* Pd3In2As [Cmc21]: HSE06 hybrid DFT (remark: doubtful: it includes the strain energy of another functional's geometry) energy of formation -0.61 eV/atom
* Ruddlesden–Popper Sr3Ti2O7 [I4/mmm], Zr(Ti), 1/8 substitution: evGW0@r2SCAN theoretical widest gap near the Fermi level 3.928 eV, theoretical gap between filled and empty levels 3.928 eV; vs lab value: undoped Sr3Ti2O7 (I4/mmm): band gap = 3.44 eV (powder, 295 K, diffuse reflectance)
* Cu2AgInTiSe4 [P-42m]: DFT-LDA mean electron mass 0.64 m_e
* Mg2Zn3Ga4 [Fmmm], In substituting for Ga, 1 in 16: r2SCAN+SOC (remark: doubtful: it includes the strain energy of another functional's geometry) substitution energy 0.08 eV
* PtPd2Al [I4/mcm], (101) surface, 6.7 Å film: mBEEF (remark: doubtful: it includes the strain energy of another functional's geometry) surface energy 1.57 J/m2
* GdSbO4 [P2/c]: DFT (PBEsol) shear modulus (Hill average) 71.25 GPa, Young's modulus (Hill average) 180.7 GPa, largest spin moment on one atom 6.855 μB, Poisson's ratio (Hill average) 0.268, longitudinal speed of sound in a polycrystal 5.500 km/s, transverse speed of sound in a polycrystal 3.097 km/s
* Hg3Zn2SeTe4 (010) surface [Imm2], 6.6 Å slab: HSE06 hybrid DFT ionization energy 5.37 eV
* Ti2N2S [Cmc21]: DFT (PBEsol) (remark: doubtful) hole mass (harmonic mean over directions) 1.482 m_e